In experiments on NbAs (I41md), the bulk modulus is 179.6 GPa (tetragonal, powder, 300 K, high-pressure XRD). niobium arsenide (NbAs) in I4$_1$md, No. 109 was studied in PET-OMAD-S (machine-learned potential), where its compression modulus equals 155 GPa.
When KI (B1 (NaCl-type), Fm-3m) is measured, the band gap is 6.2 eV. Within GW (G0W0@PBEsol), CsCl-type potassium iodide is found to have a calculated smallest valence-to-conduction band gap at the same k-point of 5.732 eV.
YPb$_2$NbO$_6$ in Amm2, No. 38 was studied in LDA, where its calculated smallest valence-to-conduction band gap at the same k-point equals 2.993 eV.
In2Ga4ScAlSe12 in P1 was studied in PBEsol, where its maximum distance from Ga to its first-shell neighbors equals 2.800 Å.
CuO in P42/mnm was studied in LDA (remark: doubtful: the cell is unstable against strain in DFT), where its c$_{11}$ equals 212.6 GPa, its c$_{12}$ equals 147.3 GPa, its c$_{13}$ equals 146.9 GPa, its c$_{33}$ equals 197.0 GPa and its c$_{44}$ equals -30.53 GPa.
Within AM05, Fe4CoO5 in I4/mmm (+4.5% shear strain between [110] and [001]) (remark: doubtful: the cells may differ in a second way, such as a distortion that only some of them made, so their differences needn't come from the stated change) is found to have a DOS within ~0.2 eV of E$_F$ of 0.619 states/eV per atom, a spin polarization near the Fermi level of -88.50 % and a highest spin moment of any atom of 3.710 μB.
Within r2SCAN, HfTaCN in R3m, No. 160 (on the lattice of HfZrCN) is found to have a DOS within ~0.2 eV of E$_F$ of 0.315 states/eV per atom and a Fermi-surface average of v$_F$ of 7.085 10⁵ m/s.
HfPdTi in Pnma, No. 62 (at 10 GPa) was studied in PBE, where its DOS within ~0.4 eV of E$_F$ equals 1.096 states/eV per atom.